Calculated properties

Calculations on TlAgTiF6 (space group P3) with DFT (r2SCAN) yield a field gradient Vzz (Tl) of 1.32 ×10²¹ V/m², a field gradient's asymmetry (Tl) of 0.00, a field gradient Vzz (Ag) of 3.18 ×10²¹ V/m², a field gradient's asymmetry (Ag) of 0.00, a field gradient Vzz (Ti) of 0.48 ×10²¹ V/m² and a field gradient's asymmetry (Ti) of 0.00. Calculations on PbFeBrCl4 (space group P-1, #2) with r²SCAN+U+rVV10 yield an electron density of states mass of 14 m_e, an effective density of conduction states at 300 K of 1.4e+21 per cm³, a distance to the next conduction band of its spin of 0.03 eV, a hole mass of 3.4 m_e, a hole density of states mass of 3.0 m_e and an effective density of valence states at 300 K of 1.3e+20 per cm³. Calculations on HfTa2Se6 (space group C2/m, #12) with r²SCAN+rVV10 yield a permittivity at 633 nm (ε1) of -0.37 and a permittivity at 633 nm (ε2) of 9.7. With DFT (r2SCAN), we obtain for Mg2Pd2Au (space group Cmc21, #36) an energy of formation of -0.6 eV/atom. Calculations on Y4RhGa (space group C2/c) with DFT (r2SCAN) yield a mean Bader charge (Y) of 1.20 e, a mean Bader charge (Rh) of -2.32 e and a mean Bader charge (Ga) of -2.48 e. Calculations on alpha-LiAlO2 with DFT (r2SCAN) yield a quadrupole coupling size (Al) of 2.12 MHz, a highest NQR line (Al) of 0.636 MHz, a field gradient Vzz (O) of -1.29 ×10²¹ V/m², a field gradient's asymmetry (O) of 0.00, a quadrupole coupling size (O) of 0.800 MHz and a highest NQR line (O) of 0.240 MHz. Experimentally, LiAlO2 (P41212) has a quadrupole coupling of 3.33 MHz (for Al, for ²⁷Al, by nuclear magnetic resonance, on a single crystal). With hybrid DFT (HSE06), we obtain for Rb2VBr2Cl4 (space group I4/mmm, #139) a calculated band gap of 1.9 eV. Calculations on Mg2AgIn (space group P4/mmm, #123) with DFT (r2SCAN) yield a volume of 20 Å³/atom. Calculations on La8P3Se5 (space group R-3m, #166) with r²SCAN+rVV10 yield a volume of 28 Å³/atom. With DFT (r2SCAN), we obtain for CrMnRuSi (space group F-43m, #216) a calculated band gap of 0.0 eV. With DFT (r2SCAN), we obtain for Sc2NiZn16 (space group R3m, #160) a permittivity at 633 nm (ε1) of -0.62 and a permittivity at 633 nm (ε2) of 21. With hybrid DFT (HSE06), we obtain for YAm2TaO6 (space group P21/c, #14) a calculated least direct gap of 1.71 eV. Calculations on LaCu6Au6 (space group Immm, #71) with DFT (r2SCAN) yield an electrons per atom (filled shells, Au 5d) of 9.7 and a band centre from the Fermi level (filled shells, Au 5d) of -4.74 eV. With DFT (r2SCAN), we obtain for Pd6Cu3Ag2 (space group R-3m) a mean interband ε2 from 800 to 2500 nm of 31. With r²SCAN+U, we obtain for YVO3 (space group Imma, #74) an electron density of states mass of 4.0 m_e, an effective density of conduction states at 300 K of 2e+20 per cm³, a distance to the next conduction band of its spin of 0.29 eV, a hole mass of 7.1 m_e, a hole density of states mass of 11 m_e and an effective density of valence states at 300 K of 8.6e+20 per cm³. Calculations on Ba4HgIn (space group P4/mmm) with DFT (r2SCAN) yield an absorption of a small sphere in water (400 to 700 nm) of 39 μm²/μm³ and an absorption of a small sphere in water (700 to 1350 nm) of 8.4 μm²/μm³.